First-principles data

## orthorhombic FeSeS [Pmn2₁, no. 31], biaxial ε∥ = +2.4%, (100) plane
PET-OMAD-S (machine-learned potential) results
ΔE vs. the undeformed cell: 15.51 meV atom⁻¹
average in-plane normal stress (+ tensile, − compressive): 6.744 GPa

## WPO5 [Pnma], +0.5% biaxial strain in the (001) plane
PET-OMAD-S (machine-learned potential) results
V/N: 14.3 Å^3/atom
expt.: unstrained WPO5 (Pna21): volume = 13.67 Å³/atom (diffraction)

## Al4As3Sb [Pmm2], on the lattice of Ga4As3Sb
HSE06 results
calculated band-gap energy: 1.52 eV

## cubic Ga₄C [Pm3̄m, no. 221]
LDA results
mean density of states in a window of roughly ±0.2 eV centred on EF: 0.429 states/eV per atom
E − E(P4̄3m): 166.4 meV atom⁻¹

## trigonal Na₂Li₂TeSe₃ [P3m1, no. 156]
r2SCAN results
V/N: 23.9 Å^3/atom

## Sn3Se2 [P21/m]
r2SCAN results
mean density of states in a window of roughly ±0.2 eV centred on EF: 0.169 states/eV per atom

## rhombohedral ordered Sc₀.₆Al₀.₄N [R3̄m, no. 166], uniaxially strained by -1.5% along [0001], zero transverse strain
PBE results
calculated band-gap energy: 0.21 eV

## fluorite calcium fluoride, biaxial ε∥ = +1%, (001) plane
GW (G0W0@PBE) results
calculated smallest direct gap: 10.73 eV
expt.: unstrained CaF2 (Fm-3m): smallest direct gap = 12.1 eV (far-UV reflectance)

## rhombohedral VAlS₃ [R32, no. 155]
PBEsol results
heat of formation: -0.99 eV per atom

## TlSe-type thallium indium disulfide, under +1.5% shear between [001] and [100]
PBEsol results
ΔE vs. the undeformed cell: 0.186 meV atom⁻¹
τ: 0.162 GPa

## rhombohedral GeSi₁₃ [R3m, no. 160], biaxial ε∥ = +1%, (0001) plane
optB88-vdW results
orientationally averaged effective hole mass (harmonic average): 0.219 m0

## MgFeClBr₃, two-dimensional crystal
WC results
remark: doubtful: it includes the strain energy of another functional's geometry
heat of formation: -1.21 eV per atom

## SnHfGe2 [R3m]
MACE-MPA-0 (machine-learned potential) results
heat of formation: 0.28 eV per atom

## SnGeO4 [Pmn21], +2% uniaxial strain along [100]
PBEsol results
unit-cell edge length a: 3.127 Å
lattice constant b: 9.169 Å
lattice constant c: 4.544 Å
D_calc: 6.509 g/cm3
mean distance to the closest neighbouring atom: 1.941 Å
shortest bond length from Sn to its first coordination sphere: 2.040 Å

## BaCaTi2O6 [P4/mmm], +1.5% biaxial strain in the (001) plane
HSE06+D3(BJ) results
calculated smallest direct gap: 3.510 eV

## NbWS4, sheet, +1% biaxial strain in its plane
PBE results
calculated band-gap energy: 0.00 eV

## tetragonal LiScCoH₅ [P4/nmm, no. 129]
TPSS results
remark: doubtful: the gap is so narrow that the bands may be inverted
orientationally averaged effective hole mass (harmonic average): 0.519 m0

## trigonal In₂AlN₃ [P3m1, no. 156]
PBEsol results
V/N: 13.8 Å^3/atom

## Sc2TiS4Cl2 [I4/mmm]
PET-OMat-S (machine-learned potential) results
V/N: 28.9 Å^3/atom

## trigonal Ge₂As₂Te₅ [P3m1, no. 156], P3m1 ordering, 29% unlike pairs
rev-vdW-DF2 results
V/N: 27.8 Å^3/atom

## tetragonal Pb₂TiSnO₆ [I4mm, no. 107]
r2SCAN results
orientationally averaged effective hole mass (harmonic average): 0.735 m0

## orthorhombic Co₃Cu₃Sn₂ [Pmm2, no. 25], uniaxial [100] strain of -2.4%
PBE results
mean density of states in a window of roughly ±0.2 eV centred on EF: 0.821 states/eV per atom
spin polarisation near the Fermi level: -38.00 %
highest spin moment of any atom: 0.999 Bohr magnetons

## cubic KGaHg₂ [F4̄3m, no. 216], lattice fixed to that of KIn₂Ga
PET-MAD-S 1.6 (machine-learned potential) results
remark: without LO-TO splitting
highest optical phonon frequency at Γ: 155 1/cm

## tetragonal Fe₅Co₄Pd [P4/mmm, no. 123], biaxial ε∥ = +0.5%, (001) plane
PBEsol results
V/N: 11.5 Å^3/atom

## trigonal ordered Ga₀.₅Al₀.₅P [P3m1, no. 156], uniaxially strained by +1.6% along [0001], zero transverse strain
PBE results
remark: without LO-TO splitting
highest optical phonon frequency at Γ: 419 1/cm

## Mo3InSe3 [P63/m], +3% uniaxial strain along [11-20], other dimensions held
PBE results
mean distance to the closest neighbouring atom: 2.748 Å
shortest bond length from Se to its first coordination sphere: 2.627 Å
first-shell Se bond distance (max.): 2.714 Å

## orthorhombic vanadium dioxide [Pnma, no. 62], under +5.4% shear between [100] and [001]
PBEsol results
mean distance to the closest neighbouring atom: 1.790 Å
shortest bond length from V to its first coordination sphere: 1.746 Å
first-shell V bond distance (max.): 1.941 Å

## rhombohedral MgZn₆O₇ [R3m, no. 160], biaxial ε∥ = +1%, (0001) plane
PBEsol results
CBM effective mass: 0.15 m0

## orthorhombic Al₂B₂N₃P [Pmm2, no. 25]
r2SCAN results
remark: doubtful: it includes the strain energy of another functional's geometry
heat of formation: -0.26 eV per atom

## tetragonal magnesium metagermanate [I4/mcm, no. 140]
LDA results
calculated smallest direct gap: 2.077 eV
expt.: MgGeO3 (Pbca): optical gap = 5.68 eV (polycrystal, 295 K, diffuse reflectance)

## CoNiCu2 [P3m1], -2% biaxial strain in the (0001) plane
LDA results
net spin moment: 0.54 μB per atom

## monoclinic PtRuGeSi [P2₁, no. 4]
PET-OMat-S (machine-learned potential) results
remark: without LO-TO splitting
highest optical phonon frequency at Γ: 325 1/cm